[DFT-r2SCAN] Bi1 C2 Pb1 Zr3 (P2/m, #10): volume = 20.3 Å³/atom
[DFT-r2SCAN] Ag2 Al1 Zr2 (P4mm, #99): volume = 19.2 Å³/atom
[DFT-r2SCAN] Hf1 O8 Sc1 Si1 V1 (I-4m2, #119): volume = 11.2 Å³/atom
[DFT-r2SCAN] Sr2NiRuO6 (I4/m): volume = 11.8 Å³/atom
[DFT-r2SCAN] Zn10InGa3O16 (P2/m): volume = 11.5 Å³/atom
[r2SCAN+rVV10] Li2CdS2 (Pna21): volume = 18.7 Å³/atom
[DFT-r2SCAN] Be2 Ga1 N4 V1 (I-42m, #121): volume = 9.3 Å³/atom
[r2SCAN+rVV10] Rb3CuO2 (P41212): volume = 22.8 Å³/atom [experimental value: Rb3CuO2 (P21/c): volume 23.79 Å³/atom (diffraction)]
[DFT-r2SCAN] Al1 Ca1 Li2 Lu1 Mg1 N4 (P2_1/c, #14): volume = 11.3 Å³/atom
[r2SCAN+U] c-indium oxide: volume = 13.1 Å³/atom [experimental value: volume 12.94 Å³/atom (diffraction)]
[DFT-r2SCAN] Au2 Li1 N1 Zr3 (Fd-3m, #227): volume = 16.5 Å³/atom
[r2SCANh] Ga11 In12 P23 Si2 (P1, #1): volume = 22.7 Å³/atom
[DFT-r2SCAN] Ge10 O26 Si3 (P4_2/mnm, #136): volume = 9.0 Å³/atom
[DFT-r2SCAN] Al2 S5 Zn2 (P2_1, #4): volume = 20.8 Å³/atom
[DFT-r2SCAN] C2 La2 N1 (C2/m, #12): volume = 17.8 Å³/atom
[HSE06+D3] chalcopyrite MgSnAs2 (I-42d, #122): volume = 26.4 Å³/atom
[DFT-r2SCAN] chalcopyrite zinc silicon phosphide: volume = 18.9 Å³/atom
[DFT-r2SCAN] As4 Be8 Cd1 K1 Ni12 (Pmmm, #47): volume = 12.8 Å³/atom
[DFT-r2SCAN] Cu1 Ge6 H4 Pr2 (C2/m, #12): volume = 17.0 Å³/atom
[DFT-r2SCAN] Hf3Au4Sn4 (Cm): volume = 23.9 Å³/atom
[r2SCAN+rVV10] Ag2 Au4 Sr1 (I4/mmm, #139): volume = 19.9 Å³/atom
[r2SCAN+rVV10] As7 C1 Ge1 In7 S32 (P1, #1): volume = 24.6 Å³/atom
[DFT-r2SCAN] Mo2 S2 Se4 Si1 (Pc, #7): volume = 25.1 Å³/atom
[DFT-r2SCAN] PdBe4Zn (Pmma): volume = 9.8 Å³/atom